Simulation summary

At the rVV10 level, a (100)-oriented surface of C38-type manganese aluminum germanide (3.8-Å-thick slab) shows a magnetic moment per atom of 0.90 μB/atom.

According to LAK, VHfO4 (space group Pmc2_1) has a magnetic moment per atom of 0.17 μB/atom.

According to DFT (PBE), a (11-20)-oriented surface of AgCo (space group P-6m2) (6.8-Å-thick slab) has a magnetic moment per atom of 0.84 μB/atom.

At the DFT (PBE) level, a sheet of CrAgP2Se6 (space group C2) (2-layer stack) shows a magnetic moment per atom of 0.30 μB/atom.

At the DFT (PBEsol) level, a (001)-oriented surface of Co3Fe (space group P2/m) (8.1-Å-thick slab) shows a magnetic moment per atom of 1.88 μB/atom.

At the DFT (PBEsol) level, a (100)-oriented surface of β-manganese dioxide (space group P4_2/mnm) (11.1-Å-thick slab) (remark: not the ground state) shows a magnetic moment per atom of 1.00 μB/atom.

At the DFT (r2SCAN) level, a (11-20)-oriented surface of Co5Fe (space group P-6m2) (4.9-Å-thick slab) shows a magnetic moment per atom of 2.05 μB/atom.

According to DFT (PBE), a (001)-oriented surface of NaCl-type chromium monotelluride (14.3-Å-thick slab) has a magnetic moment per atom of 2.00 μB/atom.

At the PBE+U level, LiCoF4 (space group P21/c) (remark: not the ground state) shows a magnetic moment per atom of 0.67 μB/atom.

According to PBE+U, a (100)-oriented surface of VTiO4 (space group P-42_1m) (6.9-Å-thick slab) has a magnetic moment per atom of 0.17 μB/atom.

At the DFT (PBEsol) level, a (0001)-oriented surface of hcp cobalt (9.9-Å-thick slab) shows a magnetic moment per atom of 1.59 μB/atom.

At the DFT (PBE) level, a (0001)-oriented surface of SnMn3 (space group P6_3/mmc) (8.5-Å-thick slab) shows a magnetic moment per atom of 1.62 μB/atom.

According to DFT (PBE), Co3AlFe2 (space group P-3m1) has a magnetic moment per atom of 1.62 μB/atom.

According to DFT (PBEsol), a (101) film of CaCo2As2 (about 11 Å thick (on the ordered crystal's own axes), with P for the outermost As) has a magnetic moment per atom of 0.05 μB/atom.

At the DFT (PBEsol) level, a (10-10)-oriented surface of iron monoantimonide (FeSb) (space group P6_3/mmc) (3.4-Å-thick slab) shows a magnetic moment per atom of 1.17 μB/atom.

According to DFT (r2SCAN), Al2MnCu (space group P4/mmm) has a magnetic moment per atom of 0.66 μB/atom.

At the DFT-LDA level, a (100) film of Co2Ru (~9 Å slab cut parallel to {10-12} of the hexagonal parent structure, with Ir occupying the outermost Co sites) shows a magnetic moment per atom of 0.58 μB/atom.

According to vdW-DF-cx, FeNiB (space group Fmmm) has a magnetic moment per atom of 0.59 μB/atom.

At the DFT (PBEsol) level, a (001) film of titanium monosilicide (TiSi) (approximately 10 Å thick, with Al on the outermost Si sites) shows a magnetic moment per atom of 0.15 μB/atom.

At the revPBE level, the (101) surface of L10 NiPt (space group P4/mmm) (17.4 Å film) shows a magnetic moment per atom of 0.56 μB/atom.

At the DFT (PBE) level, a (100)-oriented surface of Co5Fe2 (space group C2/m) (4.1-Å-thick slab) shows a magnetic moment per atom of 2.03 μB/atom.

According to AM05, NiPdCoMn (space group Pmm2) has a magnetic moment per atom of 1.53 μB/atom.

At the DFT (PBEsol) level, the (101) surface of L10 NiFe (space group P4/mmm) (10.1 Å film) shows a magnetic moment per atom of 1.64 μB/atom.

According to DFT-LDA, a (100)-oriented surface of MnLiAs (space group P4/nmm) (7.6-Å-thick slab) (remark: not the ground state) has a magnetic moment per atom of 0.69 μB/atom.

At the LAK level, MoV3O8 (space group Immm) shows a magnetic moment per atom of 0.42 μB/atom.

According to RPBE, a (110)-oriented surface of InMnNi2 (space group Fm-3m) (4.2-Å-thick slab) has a magnetic moment per atom of 1.14 μB/atom.

According to DFT (PBEsol), YFe2B2 (space group I4/mmm) has a magnetic moment per atom of 0.24 μB/atom.

At the DFT (PBE) level, a (110) film of magnesia (MgO) (approximately 8 Å thick, with Ni on the outermost Mg sites) shows a magnetic moment per atom of 0.12 μB/atom.

According to AM05, Ni3PdCo3Fe (space group P4mm) has a magnetic moment per atom of 1.28 μB/atom.

At the revPBE level, L12 PtFe3 shows a magnetic moment per atom of 2.13 μB/atom. As measured, it has a saturation moment per atom of 2.15 μB.

At the RPBE level, a (11-20)-oriented surface of sodium ferrite (NaFeO2) (space group R-3m) (7.1-Å-thick slab) shows a magnetic moment per atom of 0.58 μB/atom.

At the DFT (PBEsol) level, a (110)-oriented surface of CrTiN2 (space group P4/mmm) (4.2-Å-thick slab) shows a magnetic moment per atom of 0.49 μB/atom.